Calculated properties

* Al$_{2}$CS (P-4m2), under an applied pressure of 4.5 GPa: GW (G0W0@r2SCAN) theoretical lowest direct bandgap 2.498 eV
* MoPd$_{4}$ (I4/m): SCAN density of states N(E) averaged over approximately E$_{F}$ ± 0.2 eV 0.787 states/eV per atom
* Pt7Pd (Fm-3m): r²SCAN formation energy 0.0 eV per atom
* AlPt$_{2}$W (P4/mmm): TM average volume per atom 15 Å³ per atom
* IrNiVW (Pmmm): PET-OMat-S (machine-learned potential) arithmetic mean of the Voigt and Reuss shear moduli 115.1 GPa, Hill Young's modulus E$_{H}$ 300.7 GPa, Poisson's ratio from the Hill-averaged bulk and shear moduli 0.306, isotropic aggregate V$_{P}$ 5.269 km s⁻¹, speed of sound (shear waves, polycrystal) 2.784 km s⁻¹, elastic-constant Debye temperature T$_{D}$ 388.4 K
* P$_{3}$Sr (C2/m): PET-OMat-S (machine-learned potential) (remark: without LO-TO splitting) ω$_{max}$(Γ) 432 cm^-1
* Al$_{5}$NbTi$_{2}$ (Pmmm): HSE average volume per atom 16 Å³ per atom
* Sn2Ge9Pb (P3m1): GGA-PBEsol formation energy 0.1 eV per atom
* 3R-moly disulfide: rev-vdW-DF2 theoretical band gap 0.9 eV
* rock-salt TlCl (Fm-3m): GGA-PBEsol average volume per atom 32 Å³ per atom; vs experiment: TlCl (Pm-3m): volume 29.68 Å³/atom (diffraction)
* zinc titanium nitride (I-42d): r²SCAN crystal density 4.906 g cm⁻³, average nearest-neighbour interatomic distance 1.952 angstrom, unit-cell parameter a 4.576 angstrom, c-axis length 9.132 angstrom, mean bond length between the Ti site and its 4 nearest neighbours 1.922 angstrom
* Ba2SrSiCl2 (Immm): rVV10 elastic-constant Debye temperature T$_{D}$ 193.8 K
* CaSe$_{3}$Sn$_{2}$ (P-3m1): r²SCAN frequency of the lowest Γ-point optical mode (negative values denote imaginary frequencies) 29.49 cm^-1
* Lu$_{2}$O$_{5}$Ti (C2/c): WC conduction-band effective mass 3.01 m_e
* Ga$_{3}$In$_{5}$P$_{8}$ (R3m): r²SCAN frequency of the lowest Γ-point optical mode (negative values denote imaginary frequencies) 30.86 cm^-1, average κ$_{L}$ at room temperature 28.83 W/m-K, κ$_{ph}$(300 K) perpendicular to the c axis 31.54 W/m-K, c-axis κ$_{lat}$ at room temperature 23.41 W/m-K, mean phonon thermal conductivity κ$_{ph}$ at room temperature, excluding phonon-isotope scattering 29.25 W/m-K
* Si2GeSn (P3m1): HSE (remark: doubtful) theoretical band gap 0.3 eV